First-principles data

Formula & Symmetry & System & experiment & Functional & Remark & Result \\
\hline
AuAg2 & I4/mmm & neutral Ag-on-Au antisite, 27-atom cell, Au-rich & - & DFT (r2SCAN) & - & formation energy 0.17 eV \\
Mg₂Y₃Sc & P4/mmm & (101)-oriented surface, 7.0 Å film & - & DFT (PBEsol) & doubtful: the cells may differ in a second way, such as a distortion that only some of them made, so their differences needn't come from the stated change & surface energy 1.06 J/m² \\
Al₆AsSb₅ & C2 & (100)-oriented surface, 12.9 Å film & - & DFT-LDA & doubtful: it includes the strain energy of another functional's geometry & surface energy 0.70 J/m² \\
Sr2RuCoSi2 & P-4m2 & - & - & r²SCAN+rVV10 & - & volume 23.8 Å³ per atom \\
V₂MoCr & P4/mmm & - & - & SevenNet-0 (machine-learned potential) & - & volume 13.5 Å³ per atom \\
Sc₅Ru₄Rh & P4/mmm & (110)-oriented surface, 4.5 Å film & - & r²SCAN+SOC & doubtful: it includes the strain energy of another functional's geometry & surface energy 1.92 J/m² \\
K₂CdO₂ & Pbcn & - & volume 19.20 Å³/atom (diffraction) & DFT (r2SCAN) & - & volume 19.1 Å³ per atom \\
VFeSb & P6₃/mmc & - & - & DFT-LDA & doubtful & net magnetic moment 0.00 μB per atom \\